Computed values

| compound | space group | system | theory | remark | result | experimental value |
|---|---|---|---|---|---|---|
| Zr2As2S | P-3m1 | - | PET-MAD-S 1.6 (machine-learned potential) | - | wavenumber of the lowest-lying optical phonon at the Brillouin zone centre (negative if imaginary) 52.98 cm-1 | - |
| zinc-blende gallium arsenide | F$\bar{4}$3m, No. 216 | -1.5% biaxial strain parallel to (111) | GW (G0W0@LDA) | - | computed E$_g$ (direct) 1.098 eV | unstrained GaAs (F-43m): band gap = 1.5 eV (0 K) |
| Al$_2$InAs$_3$ | I$\bar{4}$m2, No. 119 | - | GGA-PBE | - | directionally averaged hole effective mass (harmonic mean) 0.145 m₀ | - |
| rock-salt LiBr | Fm-3m | - | PET-OMAD-S (machine-learned potential) | - | longitudinal sound velocity v$_l$ (polycrystalline) 3.894 km s⁻¹; polycrystalline shear wave velocity 2.287 km s⁻¹; θ$_D$^el 279.0 K | longitudinal speed of sound = 3.613 km/s (rock salt, 300 K, Hill average of single-crystal elastic constants, ultrasonic pulse), transverse speed of sound = 2.07 km/s (at 298 K), Debye temperature = 247.8 K (rock salt, 300 K, from elastic constants, Hill average of room-temperature elastic constants) |
| NaCl-type scandium monoselenide | - | ε_[110] = +0.75%, uniaxial | SevenNet-l3i5 (machine-learned potential) | - | V/N 20.6 Å^3/atom | unstrained ScSe (Fm-3m): volume = 20.09 Å³/atom (diffraction) |
| BeZnS2 | P-4m2 | -2.4% uniaxial strain along [001] | GGA-PBEsol | - | directionally averaged hole effective mass (harmonic mean) 0.429 m₀; Voigt–Reuss–Hill shear modulus 46.41 GPa; Young's modulus E in the Hill approximation 119.0 GPa; second-order elastic constant C$_{11}$ 158.3 GPa; second-order elastic constant C$_{12}$ 40.20 GPa | - |
| YKO$_2$ | R$\bar{3}$m, No. 166 | - | DFT-LDA | - | V/N 15.1 Å^3/atom | - |
| Pb (lead) | Fm$\bar{3}$m, No. 225 | - | MACE-MPA-0 (machine-learned potential) | - | V/N 31.3 Å^3/atom | volume = 30.32 Å³/atom (diffraction) |
| Li2O | Fm-3m | +1.5% shear strain between [001] and [110] | GGA-PBEsol | without LO-TO splitting | highest-frequency Γ mode without LO–TO splitting 538 cm-1 | unstrained Li2O (antifluorite, Fm-3m): highest zone-centre phonon = 520 cm⁻¹ (powder, Raman spectroscopy) |
| rock-salt ZrN | Fm-3m | -0.75% biaxial strain in the (001) plane | GGA-PBE | - | V/N 12.0 Å^3/atom | unstrained ZrN (Fm-3m): volume = 11.99 Å³/atom (diffraction) |
| ZrAl$_3$ (zirconium trialuminide) | Pm$\bar{3}$m, No. 221 | in the ZrIr$_3$ lattice | PET-OMat-S (machine-learned potential) | - | compression modulus 128 GPa | - |
| KLaS2 | R-3m | - | DFT-LDA | - | V/N 27.1 Å^3/atom | volume = 28.79 Å³/atom (300 K, diffraction) |
| zinc-blende CdTe | F-43m | +1.5% biaxial strain in the (001) plane | RPBE | - | conduction-band effective mass 0.07 m₀ | unstrained CdTe (F-43m): electron mass = 0.11 m_e (density-of-states) |
| Sn$_2$AuAg | P$\bar{3}$m1, No. 164 | - | GGA-PBEsol | - | compression modulus 80 GPa | - |
| Mg$_2$CaP$_2$ | P$\bar{3}$m1, No. 164 | - | DFT-LDA | - | V/N 20.5 Å^3/atom | - |
| layered lithium cobalt oxide | R$\bar{3}$m, No. 166 | -3% biaxial strain parallel to (10$\bar{1}$0) | GGA-PBEsol | without LO-TO splitting | highest-frequency Γ mode without LO–TO splitting 611 cm-1 | unstrained LiCoO2 (rhombohedral layered, R-3m): highest zone-centre phonon = 595 cm⁻¹ (Raman spectroscopy) |
| CdBeSSe | P3m1, No. 156 | -2.25% biaxial strain parallel to (0001) | DFT-LDA | - | directionally averaged hole effective mass (harmonic mean) 0.274 m₀ | - |
| cubic indium nitride | - | - | LAK | - | V/N 16.3 Å^3/atom | InN (P63mc): volume = 15.39 Å³/atom (diffraction) |
| AlInScN$_3$ | P3m1, No. 156 | - | SevenNet-0 (machine-learned potential) | - | V/N 11.1 Å^3/atom | - |
| half-Heusler NiLuSb | - | - | PET-OMat-S (machine-learned potential) | - | wavenumber of the lowest-lying optical phonon at the Brillouin zone centre (negative if imaginary) 155.3 cm-1; average lattice thermal conductivity at 300 K 10.71 W/mK; average lattice thermal conductivity of the isotopically pure crystal at 300 K 10.90 W/mK | thermal conductivity = 5.9 W/(m K) (polycrystal, 300 K, less the electrons' part, laser flash) |
| wurtzite AlN | P63mc | - | r2SCAN+rVV10 | - | directionally averaged hole effective mass (harmonic mean) 0.680 m₀ | - |
| MoRuCo2 | P4/mmm | - | SevenNet-l3i5 (machine-learned potential) | - | wavenumber of the lowest-lying optical phonon at the Brillouin zone centre (negative if imaginary) -60.37 cm-1 | - |
| Mo$_2$W$_3$ | R$\bar{3}$m, No. 166 | - | GGA-PBEsol | - | density of states N(E) averaged over approximately E$_F$ ± 0.2 eV 0.492 states/eV per atom; directionally averaged bare plasma frequency 7.929 eV; in-plane Drude plasma frequency 7.933 eV; intraband plasma energy for polarisation parallel to the c axis 7.922 eV; orientationally averaged ρλ figure of merit 7.279 10⁻¹⁶ Ω m²; ρλ figure of merit for basal-plane transport 7.242 10⁻¹⁶ Ω m² | - |
| pyrite-type MgSe$_2$ | - | - | HSE06@PBE | - | computed bandgap 2.58 eV | - |